DFT results

compound & space group & system & expt. & method & calculated electronic band gap [eV] \\
\hline
Sb4S3Se3 & - & sheet & - & r²SCAN+rVV10 & 1.0 \\
rhombohedral indium gallium zinc oxide (InGaZnO$_4$) & R3m, no. 160 & - & InGaZnO4 (phase not stated): band gap 3.4 eV & HSE06 & 3.0 \\
GaIn$_5$Te$_6$ & - & isolated sheet & - & HSE03 & 1.9 \\
wurtzite cadmium monosulfide(10-10) & - & 10.9 Å film & bulk CdS (P63mc): band gap 2.4 eV (295 K) & PBE0@PBE & 3.0 \\
cubic Ag$_3$Zn(111) & Pm-3m, no. 221 & 6.9 Å film & - & PBE & 0.0 \\
Ta2NbN3 & P-62m & (10-10) surface, 17.7 Å film & - & PBE & 0.0 \\
MoSSe & P-3m1 & sheet, 5 layers & MoSSe (P3m1): optical gap 1.78 eV (film, 1 layer, 0 K, photoluminescence of the neutral exciton) & HSE06@PBE & 1.2 \\
monoclinic N$_5$Sc$_4$Y & C2/m, no. 12 & - & - & PBE & 0.0 \\
L10 FePt(110) & - & 3.8 Å film & - & PBE & 0.0 \\
CdHgSSe & R3m & (11-20) surface, 4.2 Å film & - & HSE03 & 2.2 \\
trigonal CGeSn$_2$ & P3m1, no. 156 & - & - & SCAN & 0.0 \\
triclinic AlAs$_{12}$Ga$_4$In$_7$ & P1, no. 1 & - & - & r2SCAN & 0.2 \\
Pb2SSe & R-3m & (11-20) surface, 8.5 Å film & bulk PbS0.5Se0.5 (alloy, Fm-3m): band gap 0.33 eV (300 K) & HSE06@PBE & 1.7 \\
CsCl-type AgLi(110) & - & 4.4 Å film & - & PW91 & 0.0 \\
trigonal CdSe$_2$Zn(11-20) & P3m1, no. 156 & 8.1 Å film & bulk CdSe2Zn (alloy, F-43m): band gap 2.1 eV (experimental value quoted from Adachi's 2009 compilation) & LDA & 1.7 \\
trigonal Al$_2$NP(11-20) & P3m1, no. 156 & 7.0 Å film & - & PBE & 1.5 \\
monoclinic Ge$_2$O$_6$Sn & C2/c, no. 15 & - & - & r2SCAN & 3.1 \\
wurtzite InN & P63mc & (10-10) surface, 9.2 Å film & bulk InN (wurtzite, P63mc): band gap 0.69 eV (298 K) & HSEsol & 1.0 \\
RuAl2 & I4/mmm & (100) surface, 7.9 Å film & bulk RuAl2 (Fddd): band gap 0.3 eV (polycrystal, 95% dense, Arrhenius fit of resistivity above 500 K) & TPSS & 0.0 \\
hexagonal Al$_5$Ti & P-62m, no. 189 & - & - & PBEsol & 0.0 \\
cubic LaPtSb & F-43m, no. 216 & - & - & PBEsol0 & 1.7 \\
monoclinic Al$_2$LiNaO$_4$(010) & C2/m, no. 12 & 4.3 Å film & - & HSE06@PBE & 4.1 \\
hexagonal Cr$_2$SbTe & P-6m2, no. 187 & - & - & HSEsol & 0.0 \\
tetragonal HfO$_8$TiZr$_2$ & I-4, no. 82 & - & - & HSE06 & 5.1 \\
Sc4AlInN6 & Cmmm & (010) surface, 6.7 Å film & - & PBE & 1.0 \\
hexagonal trilithium bismuthide (Li$_3$Bi) & P6$_3$/mmc, no. 194 & (0001) surface plane, 17.0 Å film & bulk Li3Bi (Fm-3m): band gap 0.7 eV (thermal gap) & HSE06+D3(BJ) & 1.1 \\
rhombohedral sodium metaniobate (NaNbO$_3$) & R3c, no. 161 & (11-20) surface plane, 11.0 Å film & bulk NaNbO3 (Pbcm): band gap 3.4 eV (approximate typical value) & PBE0@PBE & 5.2 \\
orthorhombic Al$_2$Mo & Cmmm, no. 65 & - & Al2Mo (phase not stated): band gap 0 eV (metallic, no gap) & r2SCAN & 0.0 \\
trigonal CdLa$_2$PbPd$_4$(10-10) & P-3m1, no. 164 & 4.0 Å film & - & PBE & 0.0 \\
monoclinic CdMg$_2$OS$_3$Zn & Pm, no. 6 & - & - & LDA & 1.2 \\
rhombohedral MgSe$_2$Zn(11-20) & R3m, no. 160 & 10.2 Å film & - & HSE06 & 3.2 \\
orthorhombic H$_4$LiN$_2$Na & Fdd2, no. 43 & - & - & PBEsol & 2.2 \\